DFT results

Compound & Symmetry & Method & Result & lab value \\
\hline
SnO & P2$_{1}$/c, #14 & r2SCAN & cell volume per atom 20.5 Å3/atom & SnO (P4/nmm): volume = 17.48 Å³/atom (diffraction) \\
Na$_{2}$FeAgAs$_{2}$ & P-4m2, #115 & r2SCAN & splitting between the top two valence bands at the VBM 0.43 eV; smallest vertical gap to the next band up among states near the conduction band edge 0.04 eV; smallest energy separation to the next band among states near the valence band maximum 0.36 eV & - \\
Li2RhCu & P-6m2 & r2SCAN & ΔE$_{f}$ -0.07 eV/atom & - \\
Lu$_{2}$UO$_{6}$ & Immm, #71 & r2SCAN & wave-like tunneling fraction of the lattice thermal conductivity at room temperature calculated with r2SCAN 9 %; highest-to-lowest directional ratio of lattice thermal conductivity κ$_{l}$ at room temperature obtained by solving the BTE with r2SCAN force constants 1.04; κ$_{lat}$ along the lowest-conductivity axis (T = 300 K, BTE, r²SCAN) 8.10 W/(m K); r2SCAN average phonon linewidth-to-frequency ratio at room temperature 3.1 %; κ$_{L}$ along the highest-κ direction at room temperature (r2SCAN, BTE) 8.45 W/(m K); phonon MFP at 50% of cumulative κ$_{L}$ at room temperature from the Boltzmann transport equation with r2SCAN 23.9 nm & - \\
GaAgRb$_{2}$F$_{6}$ & Fm$\bar{3}$m, No. 225 & HSE06 & calculated minimum direct band gap 4.58 eV; calculated density 4.66 g/cc; E$_{hull}$ (compound itself excluded from the hull) -26 meV atom⁻¹ & - \\
Tm$_{3}$ScNi$_{8}$Sn$_{4}$ & Pmm2, #25 & r2SCAN, at 300 K with vibrations & vibrationally corrected r²SCAN volume at room temperature 16.83 Å3/atom & - \\
Mg$_{3}$Nb$_{6}$O$_{11}$ & P-3m1, #164 & r2SCAN & cell volume per atom 11.8 Å3/atom & volume = 11.80 Å³/atom (diffraction) \\
Y2MgTe4 & P2/m & perturbation theory for the dielectric response (r2SCAN) & optical dielectric constant entering the Fröhlich polaron model 8.18 & - \\
Na2CoScO4 & P2/m & r2SCAN+rVV10 & cell volume per atom 10.3 Å3/atom & - \\
LaAgAu$_{2}$In$_{4}$ & P4/mmm, #123 & r2SCAN & calculated density 9.55 g/cc; E$_{coh}$ 3.36 eV/atom; total DOS at the Fermi energy 0.436 per eV per atom & - \\
α-Li$_{3}$AlF$_{6}$ & - & r2SCAN & cell volume per atom 9.4 Å3/atom & - \\
Mg2TiSiO6 & R-3 & HSE06 & ion-clamped dielectric constant 3.54; wavenumber of the lowest optical phonon at the Γ point 146 cm^-1; maximum phonon frequency ω$_{max}$ at Γ (with NAC) 905 cm^-1 & - \\
KCrTe$_{2}$ & R-3m, #166 & r2SCAN & calculated E$_{g}$ 0.51 eV & - \\
SrRu4Sb12 & Im-3 & PBEsol, quasi-harmonic to first order & direction-averaged linear CTE at room temperature from PBEsol 8.8 ×10⁻⁶ K⁻¹; average linear thermal expansion coefficient from 300 to 1000 K calculated with PBEsol 9.3 ×10⁻⁶ K⁻¹; thermodynamic Gruneisen parameter γ$_{th}$ from PBEsol at room temperature 1.57; α$_{V}$ B$_{T}$ (300 K, PBEsol) 2.67 MPa/K & - \\
LiAlI$_{4}$ & P-42c, #112 & LDA & largest longitudinal piezoelectric stress constant 0.07 C/m²; maximum thickness-extensional electromechanical coupling coefficient k_t² 0.5 % & - \\
CaMgAg & Pnma, #62 & r2SCAN & bandwidth of hyperbolic dispersion 0.00 eV; CIE 1976 a,b chroma 2; L* 92; CIELAB a* 0.00; b* value 2; minimum plasma frequency over polarization directions 4.36 eV & - \\